DFT results

BaCdF$_{4}$ (barium cadmium fluoride) in Cmcm, cell parameters taken from BaMgF$_{4}$ / hybrid DFT (HSE06) / calculated direct band gap: 6.037 eV
orthorhombic nickel germanide, uniaxially strained by +2% along [001] / r2SCAN+rVV10 / density of states within about 0.2 eV of the Fermi energy: 0.319 states/eV per atom / strain energy per atom: 1.978 meV per atom / uniaxial stress (+ tensile, − compressive): 2.303 GPa
NaIn2GaI4 in P2/m / MACE-MPA-0 (machine-learned potential) / formation energy from the elements: -0.77 eV per atom
intermetallic Pd$_{4}$AuSn in C2 / r2SCAN+SOC / formation energy from the elements: -0.33 eV per atom
Se (selenium) in C2/m / PET-OMat-S+D3(BJ) (machine-learned potential) / V/N: 27.3 Å³/atom [lab value: Se (P21/c): volume = 30.13 Å³/atom (diffraction)]
In1 S8 Sb2 Y1 in C2/m / rVV10 / V/N: 24.0 Å³/atom
intermetallic Cu$_{2}$In in Cmcm, (001) plane strained biaxially by +1.5% / HISS / lowest optical phonon frequency at Γ (imaginary shown as negative): 70.17 cm^-1
intermetallic TiIrAgGa in F$\bar{4}$3m / RPA@r2SCAN / formation energy from the elements: -0.37 eV per atom
intermetallic WPtCu in P4/nmm / MACE-MPA-0 (machine-learned potential) (remark: without LO-TO splitting) / highest optical phonon frequency at Γ: 206 cm^-1
NaMoTl$_{2}$F$_{6}$ (sodium molybdenum thallium fluoride) in Fm$\bar{3}$m / evGW0@r2SCAN / calculated band gap: 3.85 eV
Sb1 Se2 Y3 in Immm / HSEsol / V/N: 25.0 Å³/atom
AgMgInSe3 in Cm / GW (G0W0@r2SCAN) / calculated direct band gap: 1.313 eV
CaMg2CdO4 in Cmmm / DFT (PBEsol) / G$_{Hill}$: 77.27 GPa / Hill Young's modulus E$_{H}$: 195.9 GPa / highest Γ-point phonon frequency of the simulation cell: 567.5 cm^-1 / enthalpy of mixing ΔH$_{mix}$ from the Cmmm end members CaMg$_{3}$O$_{4}$ and CaCd$_{3}$O$_{4}$: 86.54 meV per atom / Poisson's ratio from the Hill-averaged bulk and shear moduli: 0.268 / polycrystalline P-wave velocity: 7.178 km/s
GaAl2B2Sb5 in R3m / DFT (PBEsol) / lowest optical phonon frequency at Γ (imaginary shown as negative): 35.93 cm^-1
L12 Pt$_{3}$Pb / DFT (PBEsol) / lowest optical phonon frequency at Γ (imaginary shown as negative): 84.81 cm^-1
ordered Sn$_{0.3}$Ge$_{0.1}$Si$_{0.6}$ in R3m / PET-OMat-S (machine-learned potential) (remark: without LO-TO splitting) / highest optical phonon frequency at Γ: 452 cm^-1
CsYS2 in R-3m / r2SCAN50 / calculated band gap: 5.54 eV
CsNa2SbSeS3 in Cm / evGW@r2SCAN / calculated band gap: 4.79 eV
FeAuF$_{6}$ (iron gold fluoride) in R$\bar{3}$, (10$\bar{1}$0) plane strained biaxially by -1.6% / hybrid DFT (HSE06) / net spin moment: 0.38 μB/atom
wurtzite boron arsenide, (10$\bar{1}$0) plane strained biaxially by -0.5% / DFT (r2SCAN) / lattice parameter c: 5.551 angstrom / volumetric mass density: 5.244 g/cm³ / mean nearest-neighbour distance: 2.060 angstrom / distance from boron to the closest atom in its first coordination shell: 2.060 angstrom / largest B–ligand distance in the first coordination shell: 2.078 angstrom / strain perpendicular to the (10$\bar{1}$0) plane: 0.112 % [lab value: unstrained BAs (zincblende, F-43m): density = 5.22 g/cm³ (300 K)]
WV3C4 in Amm2 / DFT (r2SCAN) (remark: without LO-TO splitting) / highest optical phonon frequency at Γ: 716 cm^-1
W3As4 in I4/mmm / WC / density of states within about 0.2 eV of the Fermi energy: 0.557 states/eV per atom
Na$_{2}$BaSnBr$_{6}$ (sodium barium tin bromide) in R3 / DFT (r2SCAN) / formation energy from the elements: -1.80 eV per atom
Ca1 Fe1 O8 S2 in C2/m / AM05+U+SOC / maximum spin magnetic moment on a single atom: 3.770 μ_B / magnitude of the largest atomic orbital magnetic moment: 0.127 μ_B
Ta2CrFe in Fm-3m / DFT (LDA) / V/N: 13.7 Å³/atom
Ba4 Br1 I1 N2 in R$\bar{3}$m / BEEF-vdW / formation energy from the elements: -1.27 eV per atom
Li2HgSiSe4 in I-42m / PBEsol+D3(BJ) / V/N: 22.7 Å³/atom
Fe2 La2 Ru1 Si6 Y1 in C2/m / DFT (r2SCAN) / average bond length from Fe to its 6 closest atoms: 2.336 angstrom / average bond length from Ru to its 6 closest atoms: 2.434 angstrom
FeNiP (iron nickel phosphide) in P$\bar{6}$2m, shear strain of +5.4% between the [11$\bar{2}$0] and [0001] directions / SevenNet-l3i5 (machine-learned potential) / lowest optical phonon frequency at Γ (imaginary shown as negative): 58.92 cm^-1
HfZrN (hafnium zirconium nitride) in Pmn2$_{1}$ / rev-vdW-DF2 / V/N: 15.7 Å³/atom
Cd5 S3 Se1 Te2 Zn1 in Cm / DFT (r2SCAN) / average electron effective mass: 0.13 m_e
BC8 silicon, P = 2 GPa / DFT (r2SCAN) (remark: doubtful: two programs disagree under PBEsol) / α$_{V}$/3 (300 K): 2.084 ×10⁻⁶ K⁻¹ [lab value: Si (diamond, Fd-3m) at ambient pressure: linear thermal expansion coefficient = 2.5 10⁻⁶/K (300 K)]